MS-B86bl predicts that cubic Ta$_{3}$NbCo$_{8}$Ga$_{4}$ (Pm$\bar{3}$m, cubic) (opposite spins on successive (001) layers) has a maximum spin magnetic moment on a single atom of 0.492 Bohr magnetons.

vdW-DF-C09 gives tetragonal CoNi$_{5}$Cu$_{4}$ (P4/mmm, tetragonal) (under uniaxial strain of -2.4% in the [100] direction) a maximum spin magnetic moment on a single atom of 1.611 Bohr magnetons.

hybrid DFT (HSE06) predicts that orthorhombic Na$_{2}$MnF$_{4}$ (Fmmm, orthorhombic) has a maximum spin magnetic moment on a single atom of 4.607 Bohr magnetons.

PBEsol+U predicts that monoclinic RbCr$_{5}$S$_{8}$ (C2/m, monoclinic) has a maximum spin magnetic moment on a single atom of 3.291 Bohr magnetons.

mBEEF predicts that NiAsO2 (P1) (spins ferromagnetic) has a maximum spin magnetic moment on a single atom of 1.623 Bohr magnetons.

AK13 predicts that BaCr2O5 (Pmmn) (+4.5% uniaxial strain along [001]) has a maximum spin magnetic moment on a single atom of 2.004 Bohr magnetons.

DFT (r2SCAN) predicts that rhombohedral KFeO$_{3}$ (R$\bar{3}$, rhombohedral) has a maximum spin magnetic moment on a single atom of 2.512 Bohr magnetons.

DFT (r2SCAN) predicts that orthorhombic BaEr$_{2}$NiO$_{5}$ (Immm, orthorhombic) has a maximum spin magnetic moment on a single atom of 2.956 Bohr magnetons. As measured, it has an ordered moment of 7.9 μB (for Er, 4 K, neutron powder diffraction).

PBEsol+SOC gives cubic Rb$_{2}$LiNiF$_{6}$ (Fm$\bar{3}$m, cubic) (opposite spins on successive (001) layers) (remark: doubtful: the cells may differ in a second way, such as a distortion that only some of them made, so their differences needn't come from the stated change) a maximum spin magnetic moment on a single atom of 0.770 Bohr magnetons and an energy with respect to the ferromagnetically initialized state of -10.50 meV per Ni atom.

DFT (r2SCAN) predicts that alpha-O (initial structure: C2/m) has a maximum spin magnetic moment on a single atom of 0.829 Bohr magnetons.

hybrid DFT (HSE06) predicts that monoclinic MnS$_{6}$F$_{2}$ (C2/m, monoclinic) has a maximum spin magnetic moment on a single atom of 4.263 Bohr magnetons.

DFT-PBEsol gives layered LiCrO$_{2}$ (remark: not the ground state) a maximum spin magnetic moment on a single atom of 2.805 Bohr magnetons. In the lab, LiCrO2 (R-3m) shows an ordered moment of 2.68 μB (for Cr, neutron diffraction).

DFT-PBEsol predicts that orthorhombic Mn$_{2}$Fe$_{3}$Pt$_{2}$Co (Pmm2, orthorhombic) has a maximum spin magnetic moment on a single atom of 3.327 Bohr magnetons.

DFT-PBEsol predicts that monoclinic SrCuCrS$_{3}$ (P2$_{1}$/m, monoclinic) (++−− spin pattern) has a maximum spin magnetic moment on a single atom of 2.712 Bohr magnetons and an energy relative to the ferromagnetically initialized state of 37.66 meV per Cr atom.

hybrid DFT (HSE06) predicts that La2NiVO6 (R-3) (at 4.5 GPa) has a maximum spin magnetic moment on a single atom of 1.691 Bohr magnetons.

DFT (r2SCAN) predicts that tetragonal UCuAs$_{2}$ (P4/nmm, tetragonal) (under biaxial strain of +1.5% in the (001) plane) (remark: doubtful: differences from other cells or methods may come from unequal k-meshes, smearings or other settings) has a maximum spin magnetic moment on a single atom of 2.239 Bohr magnetons.

hybrid DFT (HSE06) predicts that tetragonal Rb$_{3}$MnCl$_{5}$ (I4/mcm, tetragonal) (at the lattice parameters of Cs$_{3}$MnCl$_{5}$) has a maximum spin magnetic moment on a single atom of 4.484 Bohr magnetons.

PBEsol+SOC predicts that cubic Cr$_{4}$SnS$_{8}$ (F$\bar{4}$3m, cubic) (moments aligned in the same direction) has a maximum spin magnetic moment on a single atom of 2.776 Bohr magnetons and a maximum on-site orbital magnetic moment (absolute value) of 0.022 Bohr magnetons.

HSEsol gives inverse Heusler Mn2CoAl (F-43m) (remark: doubtful) a maximum spin magnetic moment on a single atom of 3.689 Bohr magnetons.

hybrid DFT (HSE06) predicts that trigonal MnWS$_{2}$Se$_{2}$ (P$\bar{3}$m1, trigonal) has a maximum spin magnetic moment on a single atom of 3.509 Bohr magnetons.

HISS gives monoclinic Sr$_{2}$VO$_{3}$ (C2/m, monoclinic) a maximum spin magnetic moment on a single atom of 2.481 Bohr magnetons.

DFT-PBEsol predicts that CsOsF6 (R-3m) (+1% uniaxial strain along [1-100], other dimensions held) has a maximum spin magnetic moment on a single atom of 2.074 Bohr magnetons.

r2SCAN+rVV10 predicts that Ag2CoI4 (P-42m) (spins 120° spiral) has a maximum spin magnetic moment on a single atom of 2.441 Bohr magnetons and an energy relative to the state initialized with parallel spins of -3.504 meV per Co atom.

hybrid DFT (HSE06) gives monoclinic Na$_{2}$OsRuF$_{12}$ (C2, monoclinic) a maximum spin magnetic moment on a single atom of 2.354 Bohr magnetons.

r2SCAN+rVV10 predicts that tetragonal BiFeO$_{3}$ (P4mm, tetragonal) (under uniaxial strain of +1.2% in the [110] direction) has a maximum spin magnetic moment on a single atom of 3.938 Bohr magnetons, an E$_{strain}$ of 1.094 meV per atom and a stress along the uniaxial loading direction (positive for tension) of 2.365 GPa. When BiFeO3 (R3c) is measured, the ordered moment is 3.9 μB (for Fe, give or take 0.2, including the spin that spreads onto neighbouring oxygen, at 5 K, by inelastic neutron scattering, on a single crystal).

hybrid DFT (HSE06) gives paramontroseite VO$_{2}$ (under uniaxial strain of -1% in the [001] direction) a maximum spin magnetic moment on a single atom of 0.815 Bohr magnetons.

hybrid DFT (HSE06) predicts that tetragonal InCrFCl$_{2}$ (P4/mmm, tetragonal) (magnetic ordering: 120° spiral) has a maximum spin magnetic moment on a single atom of 3.684 Bohr magnetons.

LAK predicts that rhombohedral FeBr$_{3}$ (R$\bar{3}$, rhombohedral) (pressure: 0.5 GPa) has a maximum spin magnetic moment on a single atom of 3.935 Bohr magnetons. In experiments on FeBr3 (R-3) at ambient pressure, the ordered moment is 4.9 μB (single crystal, for Fe, 4.8 K, single-crystal neutron diffraction).

DFT (r2SCAN) gives rhombohedral SrCo$_{2}$Mn$_{2}$O$_{8}$ (R$\bar{3}$, rhombohedral) a maximum spin magnetic moment on a single atom of 2.590 Bohr magnetons.

hybrid DFT (HSE06) gives Gd6CoTe2 (P-62m) (-3% uniaxial strain along [0001], other dimensions held) (remark: doubtful) a maximum spin magnetic moment on a single atom of 7.204 Bohr magnetons.

Hartree-Fock predicts that perovskite ScVO$_{3}$ (under uniaxial strain of +0.5% in the [010] direction) has a maximum spin magnetic moment on a single atom of 1.712 Bohr magnetons.

hybrid DFT (HSE06) gives tetragonal Sc$_{2}$MnAuC (P4/mmm, tetragonal) (remark: not the ground state; doubtful) a maximum spin magnetic moment on a single atom of 3.252 Bohr magnetons.